crystal, space group, system, theory, remark, volume [Å³/atom], measured
B2 LiMg, -, at 3 GPa, PET-OMAD-S (machine-learned potential), -, 17.9, -
Ti2NbTa2C5, R3m, -1.5% uniaxial strain along [0001], PET-OMAD-S (machine-learned potential), -, 10.5, -
IrCo2NiCu4, P4/mmm, -, DFT (PBEsol), -, 11.4, -
Sn2GeSi4, R3m, -, SevenNet-0 (machine-learned potential), -, 24.4, -
VGe2Sb, P3m1, -, r²SCAN+D3(BJ), -, 22.5, -
GaSbSe3, Pnma, -, DFT (LDA), -, 25.9, -
AuCuSn2, P3m1, -, DFT (r2SCAN), -, 20.7, -
PdNiAg2, Pmmm, +1.6% biaxial strain in the (010) plane, SevenNet-l3i5 (machine-learned potential), -, 15.9, -
WSeTe, Pm, -, PBE+D3(BJ), -, 22.9, -
In5Sb3As2, I-4m2, -, SCAN, -, 32.1, -
Pb2ZrNbO6, P4/mmm, started as Pmmm, DFT (PBEsol), -, 13.7, -
HfTiO4, I-4m2, at 5 GPa, DFT (PBE), -, 12.5, -
InGa2Sb3, Imm2, -, DFT (PBE), -, 32.1, -
NbReS2Se2, P-6m2, at 6 GPa, PBE+D3(BJ), -, 17.4, -
Sr2MnCoO6, P4/mmm, -1% uniaxial strain along [110], DFT (PBEsol), -, 10.8, -
CaMg2N2, P-3m1, -, DFT (PBEsol), -, 13.0, -
Sc2GaN3, I4/mmm, -2.4% uniaxial strain along [001], PET-OMat-S (machine-learned potential), -, 11.0, -
InAl2BN4, Amm2, -, r²SCAN+D3(BJ), -, 14.4, -
Mo6C5, C2/m, +1% uniaxial strain along [100], SevenNet-0 (machine-learned potential), -, 11.4, -
HfZr3O8, Amm2, +3% biaxial strain in the (001) plane, DFT (PBEsol), -, 11.6, -
As, Cmce, -, r²SCAN+rVV10, doubtful: it relaxed to a cell whose proportions differ from the given one's by over 8%, 23.6, volume = 22.43 Å³/atom (diffraction)
Pb2GeSi, C2/m, -, DFT (PBE), -, 31.8, -
La2BiInO6, P-6m2, -, RPBE, -, 17.8, -
NaLiO, P6_3/mmc, -, MACE-MPA-0 (machine-learned potential), -, 11.0, -
Fe2RhPd, P4/mmm, -, DFT (PBE), not the ground state, 13.6, -
WSi2, P6/mmm, -, DFT (PBE), -, 14.1, WSi2 (I4/mmm): volume = 13.48 Å³/atom (diffraction)
CuCrS2, R-3m, -3% uniaxial strain along [0001], MACE-MPA-0 (machine-learned potential), -, 18.6, unstrained CuCrS2 (R3m): volume = 16.35 Å³/atom (diffraction)
In4Ga3P5As2, R3m, -, PET-OMAD-S (machine-learned potential), -, 23.9, -
CdAl2HfO6, P-3m1, +1.5% biaxial strain in the (0001) plane, PET-MAD-S 1.6 (machine-learned potential), -, 11.4, -
Pb2HgB2O6, R-3m, -, MACE-MPA-0 (machine-learned potential), -, 14.1, -
InAlN2, P3m1, -, DFT (PBEsol), -, 12.9, -
Ba2LaNbO6, C2/m, -, r²SCAN+rVV10, -, 16.0, volume = 16.10 Å³/atom (diffraction)